crystal & symmetry & case & method & remark & calculated electronic band gap [eV] & expt. \\
\hline
Pb4Te3Se & Pm-3m & - & r2SCAN & - & 0.39 & - \\
As4S3Se3 & Cm & 2D sheet, 1 layer & PBE+D3(BJ) & - & 0.86 & bulk As4S3Se3 (amorphous): optical gap 2.0 eV \\
SnSi7 & P-43m & - & HSE03 & - & 0.58 & - \\
BaHCl & P4/nmm & (100) surface, 10.9 Å film & HSE06@PBE & - & 4.40 & - \\
(11-20) SrSnMoO6 surface & P312 & 8.0 Å film & PBEsol & - & 1.49 & - \\
BaSrHfTiO6 & I-4 & - & PBE0 & - & 4.83 & - \\
(110) NbNO surface & I4_1md & 8.4 Å film & HSE06@PBE & - & 3.12 & NbNO (P21/c): band gap 2.1 eV (film) \\
Ge3Sn & P21/m & (010) surface, 8.2 Å film, hydrogen-capped & r2SCAN & - & 1.39 & - \\
(111) L12 LuGa3 surface & - & 4.8 Å film & PBEsol & - & 0.00 & bulk LuGa3 (Pm-3m): band gap 0 eV (a metal, no gap) \\
zinc-blende AlAs & F-43m & - & HSE06@PBE & - & 2.14 & band gap 2.16 eV \\
WSSe & P-3m1 & - & HSE06 & - & 1.23 & WSSe (P3m1): optical gap 1.84 eV (film, 1 layer, photoluminescence band centre) \\
SnSiC2 & P6_3mc & - & PBEsol & - & 1.03 & - \\
BN & F-43m & - & HSE06@PBE & - & 5.86 & band gap 6.4 eV (zincblende, 300 K, indirect) \\
Li2TaNbO6 & C2 & - & RPBE & - & 3.84 & - \\
ThCr2Si2-type YIr2Si2 & - & - & LDA & - & 0.00 & YIr2Si2 (P4/nmm): band gap 0 eV (a metal, no gap) \\
CsNbF6 & R-3 & (11-20) surface, 12.0 Å film & HSE06@PBE & - & 8.08 & - \\
Zn4SeS3 & P-43m & - & HSE06@PBE & - & 3.03 & - \\
(10-10) cinnabar-type CdTe surface & - & 9.1 Å film & PBE & - & 0.64 & bulk CdTe (phase not stated): band gap 1.44 eV (298 K, one of two polymorphs) \\
Li4V2MoWO8 & P-1 & - & LDA+U & - & 0.00 & - \\
(010) FeCoB2 surface & Amm2 & 4.3 Å film & r2SCAN+rVV10 & - & 0.00 & - \\
δ′-LiAl3 & Pm-3m & - & PBE+D3 & - & 0.00 & - \\
(100) NaFeAs surface & P4/nmm & 3.9 Å film & WC & doubtful & 0.00 & - \\
CrBr3 & R-3 & - & rev-vdW-DF2 & - & 1.33 & optical gap 1.68 eV (4.2 K, optical absorption) \\
(110) HgTe surface & F-43m & 13.8 Å film & HSEsol & - & 0.82 & bulk HgTe (F-43m): band gap 0.0 eV (300 K) \\